How well do first-principles methods describe Rb2CO3 (Pnma)?

Volume. In the lab it is 19.13 Å³/atom (diffraction). Calculations give 17.75 Å³/atom with r2SCAN and 17.19 Å³/atom with r²SCAN+rVV10.